DFT results

Compound & Space group & Functional & Result & experiment \\
\hline
InOI & Pmmn & HSE06 & calculated minimum direct band gap 2.37 eV & - \\
LuCsS$_{2}$ & R-3m, rhombohedral & HSE06 & calculated minimum direct band gap 3.78 eV & - \\
Zn$_{7}$O$_{6}$Cl$_{2}$ & P-4m2, tetragonal & HSE06 & calculated minimum direct band gap 2.45 eV & - \\
TaOI$_{2}$ & Pmma, orthorhombic & HSE06 & calculated minimum direct band gap 1.86 eV & - \\
ScAuO$_{2}$ & P6$_{3}$/mmc, hexagonal & HSE06 & calculated minimum direct band gap 2.97 eV & - \\
CrSBr & P4$_{2}$/mmc, tetragonal & HSE06 & calculated minimum direct band gap 1.35 eV & CrSBr (FeOCl-type layered, Pmmn): band gap 1.54 eV (scanning tunnelling spectroscopy) \\
In$_{2}$Zn$_{2}$S$_{5}$ & R3m, rhombohedral & HSE06 & calculated minimum direct band gap 0.86 eV & band gap 2.62 eV (IIIa, 300 K, direct, E perpendicular to c, reflection) \\
AsSCl & P2$_{1}$/c, monoclinic & HSE06 & calculated minimum direct band gap 2.76 eV & - \\
AgSbS$_{2}$ & Fd-3m, cubic & r2SCAN+rVV10 & calculated minimum direct band gap 1.35 eV & AgSbS2 (miargyrite, monoclinic, Cc): band gap 1.72 eV (powder, diffuse reflectance spectroscopy) \\
RbLiS & P4/nmm & HSE06 & calculated minimum direct band gap 4.03 eV & - \\
Sr2SiS3F2 & Pnma & HSE06 & calculated minimum direct band gap 4.58 eV & - \\
Tl2HgBr4 & Pbam & HSE06 & calculated minimum direct band gap 2.65 eV & - \\
K$_{7}$SbS$_{6}$ & R3, rhombohedral & HSE06 & calculated minimum direct band gap 1.37 eV & - \\
GaBr$_{3}$Cl$_{6}$ & R-3, rhombohedral & HSE06 & calculated minimum direct band gap 2.94 eV & - \\
Te$_{2}$Cl & Cmcm, orthorhombic & HSE06 & calculated minimum direct band gap 0.55 eV & - \\
Rb$_{2}$I$_{3}$Br & Cmcm, orthorhombic & r2SCAN+rVV10 & calculated minimum direct band gap 2.01 eV & - \\
V$_{2}$Li$_{3}$OF$_{7}$ & Cm, monoclinic & r2SCAN+U & calculated minimum direct band gap 1.75 eV & - \\
SnGeO$_{3}$ & R-3, rhombohedral & HSE06 & calculated minimum direct band gap 3.94 eV & - \\
HgS$_{2}$C$_{2}$N$_{2}$ & C2/m, monoclinic & HSE06 & calculated minimum direct band gap 3.58 eV & - \\
spinel-type K$_{2}$ZnC$_{4}$N$_{4}$ & - & HSE06 & calculated minimum direct band gap 7.89 eV & - \\
TaFeBa$_{2}$O$_{6}$ & Fm-3m, cubic & HSE06 & calculated minimum direct band gap 3.47 eV & - \\
FeLi$_{3}$F$_{6}$ & R3, rhombohedral & r2SCANh & calculated minimum direct band gap 4.58 eV; ρ$_{calc}$ 3.25 g/cm³ & - \\
HgGeF$_{6}$ & R-3, rhombohedral & HSE06 & calculated minimum direct band gap 4.96 eV & - \\
Nb$_{2}$NO$_{6}$F & Cm, monoclinic & r2SCAN & calculated minimum direct band gap 1.66 eV & - \\
AgH$_{3}$F$_{4}$ & C2/m, monoclinic & r2SCAN+D4 & calculated minimum direct band gap 3.19 eV & - \\
Ag$_{2}$CaTe$_{2}$ & P-3m1, trigonal & HSE06 & calculated minimum direct band gap 1.83 eV & - \\
HfZrO4 & I41/a & HSE06 & calculated minimum direct band gap 6.03 eV & - \\
CsH$_{2}$AsO$_{4}$ & Fdd2, orthorhombic & HSE06 & calculated minimum direct band gap 6.14 eV & - \\
PbSr$_{3}$S$_{4}$ & P4/mmm, tetragonal & HSE06 & calculated minimum direct band gap 1.97 eV; calculated E$_{gap}$ with SO coupling 1.47 eV & - \\
Sn$_{3}$IrAs$_{3}$ & Cm, monoclinic & HSE06 & calculated minimum direct band gap 1.13 eV & - \\
TlLiCs$_{2}$F$_{6}$ & R-3m, rhombohedral & HSE06 & calculated minimum direct band gap 5.46 eV & - \\
PbO$_{2}$H$_{2}$ & Fdd2, orthorhombic & HSE06 & calculated minimum direct band gap 4.70 eV & - \\